Q: What does rigid-ion Morse (force field) give for scandium orthoaluminate [I4/mcm, tetragonal] (at p = 8 GPa)?
A: The volume is 9.5 A^3/atom.
When ScAlO3 (Pnma) at ambient pressure is measured, the volume is 9.30 Å³/atom (diffraction).

Task: estimate the rVV10 result for Rb₂SnO₂ (rubidium tin oxide) [P2₁2₁2₁, orthorhombic].
Answer: computed minimum vertical band gap 2.081 eV

Task: estimate the DFT-PBEsol result for In2Al4NSb5 [P3m1] (at 3 GPa).
Answer: volume 26.2 A^3/atom

Task: estimate the DFT-PBE result for SbAuPdSn [P3m1, trigonal].
Answer: volume 22.4 A^3/atom

Task: estimate the vdW-DF-cx result for t-zirconium(IV) oxide.
Answer: volume 11.2 A^3/atom
Experiment gives it a volume of 11.16 Å³/atom (diffraction).

Q: What does GW (G0W0@LDA) give for zinc-blende gallium monoarsenide?
A: The computed E_g is 0.94 eV.
Experiment gives it a band gap of 1.42 eV (sphalerite, 298 K).

Task: estimate the DFT (r2SCAN) result for Ba₂SbNbTe₆ [P-3m1, trigonal].
Answer: volume 37.0 A^3/atom

Q: What does GW (G0W0@PBEsol) give for HgMgSeTe [R3m, rhombohedral] (-1.5% uniaxial deformation along [1-100])?
A: The computed minimum vertical band gap is 0.772 eV.

Q: What does LAK give for a freestanding sheet of SnGePCl (biaxial strain ε_∥ = +2.25%)?
A: The computed minimum vertical band gap is 1.738 eV.

Task: estimate the BLYP result for Na4LiF5 [R-3m].
Answer: computed minimum vertical band gap 6.631 eV

Q: What does optB86b-vdW give for antifluorite diiridium phosphide?
A: The electronic density of states near the Fermi level (within about 0.2 eV) is 0.303 states/eV per atom and the mean carrier speed at the Fermi energy is 9.846 10⁵ m/s.

Q: What does PW91 give for Li₂HfMoO₆ (lithium hafnium molybdenum oxide) [C2, monoclinic]?
A: The computed minimum vertical band gap is 2.654 eV.

Q: What does rev-vdW-DF2 give for kochkarite (Bi₄PbTe₇) (at p = 4 GPa)?
A: The computed minimum vertical band gap is 0.302 eV.
Experimentally, Bi4PbTe7 (P-3m1) at ambient pressure has a band gap of 0.2 eV.

Task: estimate the DFT-PBE result for iron diantimonide [Pnnm, orthorhombic] (-2.25% biaxial strain parallel to (010), zero out-of-plane strain) (remark: doubtful).
Answer: electronic density of states near the Fermi level (within about 0.2 eV) 0.362 states/eV per atom

Q: What does DFT-PBE give for Ag2Te [F-43m] (at 2 GPa)?
A: The lattice constant a is 6.567 Å, the ρ is 8.051 g cm⁻³, the mean nearest-neighbour (NN) spacing is 2.844 Å, the shortest bond length from Ag to its first coordination sphere is 2.844 Å, the d_max from Ag to its first coordination shell is 2.844 Å and the change in cell volume is -3.066 %.
Experimentally, Ag2Te (III, hessite, monoclinic, P21/c) at ambient pressure has a density of 8.405 g/cm³ (298 K, natural mineral).

Task: estimate the DFT (r2SCAN) result for Zn₃S₂Se [I-4m2, tetragonal].
Answer: lattice constant a 3.874 Å, lattice constant c 16.45 Å, ρ 4.564 g cm⁻³, mean nearest-neighbour (NN) spacing 2.359 Å, shortest bond length from Zn to its first coordination sphere 2.345 Å and d_max from Zn to its first coordination shell 2.430 Å